Calculated properties

Within HSE06 hybrid DFT, Ag$_{2}$GaAl$_{6}$ (space group C2/m) is found to have a density of states within about 0.2 eV of the Fermi level of 0.299 states/eV per atom.
The (110) surface of Sr3In4Ge2 (space group C2/m) (8.6 Å film) was studied in DFT (PBEsol), where its density of states within about 0.2 eV of the Fermi level equals 0.424 states/eV per atom.
The (10-11) surface of RuRh4 (space group R-3m) (4.6 Å film) was studied in r²SCAN+SOC, where its density of states within about 0.2 eV of the Fermi level equals 1.744 states/eV per atom.
A (0 1 0)-oriented surface of Ba$_{4}$Ag$_{2}$N (space group P2$_{1}$/m) (11.5 Å thick) was studied in DFT (PBEsol) (remark: doubtful: the cells may differ in a second way, such as a distortion that only some of them made, so their differences needn't come from the stated change), where its density of states within about 0.2 eV of the Fermi level equals 0.869 states/eV per atom.
A (11$\bar{2}$0)-oriented surface of HfTaVC$_{2}$ (space group R3m) (6.2 Å thick) was studied in HSE03, where its density of states within about 0.2 eV of the Fermi level equals 0.388 states/eV per atom.
The (010) surface of MgTi5N6 (space group C2/m) (4.5 Å film) was studied in HSE06 hybrid DFT (remark: doubtful), where its density of states within about 0.2 eV of the Fermi level equals 0.204 states/eV per atom.
Ta$_{4}$Nb$_{3}$ (space group R$\bar{3}$m) was studied in v2-sregTM, where its density of states within about 0.2 eV of the Fermi level equals 1.373 states/eV per atom.
Within HISS, InBi$_{2}$Te$_{4}$ (space group R$\bar{3}$m) is found to have a density of states within about 0.2 eV of the Fermi level of 0.416 states/eV per atom.
A film with its surfaces parallel to the (11$\bar{2}$0) planes of Sc$_{2}$SiS (t$_{film}$ ≈ 7 Å, surface ∥ parent {110}_cubic, outermost Sc → In) was studied in HSE06 hybrid DFT (remark: doubtful), where its density of states within about 0.2 eV of the Fermi level equals 0.147 states/eV per atom.
A (1 0 0)-oriented surface of UCoAs$_{2}$ (space group P4/nmm) (7.8 Å thick) was studied in DFT-LDA, where its density of states within about 0.2 eV of the Fermi level equals 1.958 states/eV per atom, its spin polarisation near the Fermi level equals 50.78 % and its largest spin moment on one atom equals 1.301 μB.
U$_{2}$AsN$_{2}$ (space group P$\bar{3}$m1) was studied in r2SCAN meta-GGA, where its density of states within about 0.2 eV of the Fermi level equals 0.592 states/eV per atom, its spin polarisation near the Fermi level equals 99.99 % and its largest spin moment on one atom equals 1.306 μB. Experiment gives it an ordered moment of 1.6 μB (for U, 4 K, neutron diffraction).
Within r²SCAN+rVV10, the (100) surface of Co4Ni3 (space group Immm) (6.1 Å film) is found to have a density of states within about 0.2 eV of the Fermi level of 0.730 states/eV per atom, a spin polarisation near the Fermi level of -72.55 % and a largest spin moment on one atom of 2.107 μB.
Within HSE03, the (100) surface of PtAgCu2 (space group I4/mmm) (6.0 Å film) (remark: doubtful) is found to have a density of states within about 0.2 eV of the Fermi level of 0.209 states/eV per atom.
Within BLYP, a (1 0 0)-oriented surface of CaZnAl (space group Imm2) (6.8 Å thick) is found to have a density of states within about 0.2 eV of the Fermi level of 0.678 states/eV per atom.
Within PBEsol+D3(BJ), GaAlNAs (space group Pmn2$_{1}$) is found to have a density of states within about 0.2 eV of the Fermi level of 0.078 states/eV per atom.
The (001) surface of Pd3Ni2 (space group C2/c) (8.6 Å film) was studied in DFT (PBEsol), where its density of states within about 0.2 eV of the Fermi level equals 1.642 states/eV per atom, its spin polarisation near the Fermi level equals -76.86 % and its largest spin moment on one atom equals 0.911 μB.
Within optPBE-vdW, a (0001)-oriented surface of InSn$_{3}$ (space group P6$_{3}$/mmc) (5.5 Å thick) (remark: doubtful) is found to have a density of states within about 0.2 eV of the Fermi level of 0.446 states/eV per atom.
Within DFT (PBEsol), a (0 0 1)-oriented surface of Au$_{3}$InSbBi (space group P2$_{1}$/m) (8.8 Å thick) is found to have a density of states within about 0.2 eV of the Fermi level of 0.397 states/eV per atom.
Within HSE06 hybrid DFT, a (10$\bar{1}$0)-oriented surface of Sc$_{3}$RhIn$_{3}$Sn$_{2}$ (space group P$\bar{6}$2m) (19.0 Å thick) is found to have a density of states within about 0.2 eV of the Fermi level of 0.282 states/eV per atom.
The (10-10) surface of AgCuNiSn (space group R-3m) (5.0 Å film) was studied in DFT-LDA, where its density of states within about 0.2 eV of the Fermi level equals 0.656 states/eV per atom.
Within r2SCAN meta-GGA, a (10$\bar{1}$0)-oriented surface of WCo$_{5}$ (space group P$\bar{6}$2m) (7.5 Å thick) is found to have a density of states within about 0.2 eV of the Fermi level of 0.956 states/eV per atom, a spin polarisation near the Fermi level of -18.90 % and a largest spin moment on one atom of 1.856 μB.
Within HSE06 hybrid DFT, a (0 0 1)-oriented surface of PtPd$_{8}$Sn$_{2}$ (space group Immm) (5.9 Å thick) (remark: doubtful) is found to have a density of states within about 0.2 eV of the Fermi level of 0.431 states/eV per atom.
Within rev-vdW-DF2, the (11-20) surface of Ag5Al (space group P-3m1) (8.7 Å film) (remark: doubtful) is found to have a density of states within about 0.2 eV of the Fermi level of 0.375 states/eV per atom.
Within r2SCAN meta-GGA, Ba$_{2}$Zn (space group I4/mmm) is found to have a density of states within about 0.2 eV of the Fermi level of 0.992 states/eV per atom and a mean Fermi velocity of 4.229 10⁵ m/s.